We ran DFT (r2SCAN) on Zn2Sn2As3Sb (space group C2) ((001) biaxial strain, ε = -0.8%) and found that its strain energy is 1.121 meV atom⁻¹ and its mean in-plane stress σ_∥ (positive = tensile) is -0.852 GPa. When TiCl4 (space group I-42m) is calculated with PET-OMAD-S+D3(BJ) (machine-learned potential) (remark: without LO-TO splitting), the highest Γ-point phonon frequency is 481 cm^-1. We ran DFT (r2SCAN) on InAsO2 (space group R-3m) (lattice parameters set to InScO2 values) and found that its mean nearest-neighbor separation is 2.105 angstrom and its average As-site bond length (2 nearest neighbors) is 2.073 angstrom. We ran DFT (LDA) on NaNCO (space group R-3) and found that its formation energy per atom is -0.3 eV/atom. When Pb2SnF8 (space group C2/m) is calculated with DFT-PBEsol, the formation energy per atom is -2.4 eV/atom. We ran HSE06+BSE on Y2O2Te (space group I4/mmm) and found that its binding energy of the first direct exciton is 0.377 eV, its energy of the lowest optically active exciton is 2.673 eV and its BSE refractive index at 589 nm is 2.951. We ran MACE-MPA-0 (machine-learned potential) on BaAg2Zn (space group R-3m) and found that its lowest zone-center optical phonon frequency (negative if imaginary) is 31.74 cm^-1. We ran HISS+SOC on chalcopyrite AgAlSe2 (space group I-42d) (at 0.5 GPa) and found that its calculated band gap E_g is 2.8 eV. Experiment gives AgAlSe2 (chalcopyrite, I-42d) at ambient pressure a band gap of 2.55 eV. We ran DFT (r2SCAN) on CsGaTe2 (space group C2/c) (remark: without LO-TO splitting) and found that its highest Γ-point phonon frequency is 233 cm^-1. When PbSiAs2 (space group I-42d) is calculated with PET-OMAD-S (machine-learned potential), the formation energy per atom is 0.1 eV/atom. We ran DFT-PBEsol on MoWO5 (space group Amm2) and found that its DOS within ~0.2 eV of E_F is 0.328 states/eV per atom, its isotropic shear modulus μ (Hill approximation) is 90.70 GPa, its isotropic Young's modulus in the Voigt–Reuss–Hill (VRH) scheme is 241.2 GPa, its Poisson's ratio from the Hill-averaged bulk and shear moduli is 0.330, its isotropic aggregate V_P is 7.391 km s⁻¹ and its v_t (polycrystal) is 3.723 km s⁻¹. We ran DFT (r2SCAN) on Ag2CuPS4 (space group I-4) and found that its lowest zone-center optical phonon frequency (negative if imaginary) is 17.13 cm^-1, its directionally averaged lattice thermal conductivity κ_L at 300 K is 0.494 W/(m·K), its κ_lat ⊥ c at 300 K is 0.552 W/(m·K) and its isotopically pure lattice thermal conductivity κ_pure at 300 K, averaged over x, y and z is 0.494 W/(m·K). We ran hybrid DFT (HSE06) on Ca2CuO3 (space group Immm) (-3% [100] uniaxial strain, lateral dimensions fixed) and found that its lowest zone-center optical phonon frequency (negative if imaginary) is 161.2 cm^-1. When MgCdGe2P3As (space group P1) is calculated with vdW-DF3-opt1, the orientationally averaged effective hole mass (harmonic average) is 0.194 m₀. We ran DFT (r2SCAN) on TaVMoP3 (space group Cm) and found that its crystallographic density D_x is 7.994 g/cm3, its mean nearest-neighbor separation is 2.427 angstrom, its a-axis length is 8.535 angstrom, its lattice parameter b is 3.235 angstrom, its c is 6.464 angstrom and its conventional unit cell angle β is 101.7 degrees. When AgBiSTe (space group R3m) (lattice parameters set to NaBiSTe values) is calculated with DFT (r2SCAN) (remark: doubtful), the orientationally averaged electronic relative permittivity ε_r,∞ is 15.14 and the directionally averaged long-wavelength refractive index is 3.891. We ran DFT (r2SCAN) on MgCN2 (space group P63/mmc) and found that its lowest zone-center optical phonon frequency (negative if imaginary) is 34.67 cm^-1. We ran PET-OMAD-S (machine-learned potential) on SrCaF4 (space group P4/mmm) (1/1 superlattice) and found that its directionally averaged lattice thermal conductivity κ_L at 300 K is 4.657 W/(m·K), its κ_lat ⊥ c at 300 K is 5.066 W/(m·K), its c-axis lattice thermal conductivity at 300 K is 3.839 W/(m·K) and its isotopically pure lattice thermal conductivity κ_pure at 300 K, averaged over x, y and z is 4.664 W/(m·K). When SrCaF4 (alloy, Fm-3m) is measured, the thermal conductivity is 3.38 W/(m K) (295 K). We ran DFT (r2SCAN) on Eu2Co4AsP3 (space group Amm2) (remark: doubtful: it relaxed to a cell whose proportions differ from the given one's by over 8%) and found that its incompressibility is 66 GPa. We ran HSE03 on NbCo2Ti (space group Fm-3m) and found that its lowest zone-center optical phonon frequency (negative if imaginary) is 209.0 cm^-1. We ran WC on AgCuCdSiSe4 (space group I-4) and found that its calculated minimum vertical band gap is 0.328 eV. When Nb4CN3 (space group Pmm2) is calculated with DFT (r2SCAN), the DOS within ~0.2 eV of E_F is 0.389 states/eV per atom. We ran hybrid DFT (HSE06) on La2AgP2O (space group C2/m) (remark: doubtful: it includes the strain energy of another functional's geometry) and found that its formation energy per atom is -1.8 eV/atom. When ZrTeS4 (space group P2/m) (+3.6% shear strain between [100] and [010]) is calculated with HSE06+D3, the lowest zone-center optical phonon frequency (negative if imaginary) is -60.53 cm^-1. We ran PBEsol+D3(BJ) on AsSeCl (space group R3m) and found that its atomic volume is 22 A^3/atom. We ran DFT-PBEsol on CsRbHCl (space group R3m) ((0001) biaxial strain, ε = +0.8%) and found that its strain energy is 0.253 meV atom⁻¹ and its mean in-plane stress σ_∥ (positive = tensile) is 0.151 GPa. When TiNiAs (space group P63/mmc) is calculated with PET-OMat-S (machine-learned potential), the C44 is 55.60 GPa, the Poisson's ratio from the Hill-averaged bulk and shear moduli is 0.343, the isotropic aggregate V_P is 5.486 km s⁻¹, the v_t (polycrystal) is 2.682 km s⁻¹ and the Θ_D (elastic) is 372.8 K. When NaAgSe (space group Cmme) is calculated with DFT-PBEsol, the formation energy per atom is -0.5 eV/atom. When Mn5SSe3Te (space group R3m) (lattice parameters set to Zn5SSe3Te values) is calculated with DFT (r2SCAN) (remark: without LO-TO splitting), the highest Γ-point phonon frequency is 349 cm^-1. When ZrSeTe (space group C2/m) (-0.8% uniaxial strain along [100]) is calculated with r2SCAN+rVV10 (remark: without LO-TO splitting), the highest Γ-point phonon frequency is 237 cm^-1. We ran HISS on TaRu3Al2 (space group P4/mmm) and found that its calculated band gap E_g is 0.0 eV. When Ba2CaAu (space group P4/mmm) is calculated with DFT (LDA), the bulk resistivity × MFP, basal plane is 18.00 10⁻¹⁶ Ω m² and the out-of-plane (c-axis) ρλ product is 26.02 10⁻¹⁶ Ω m².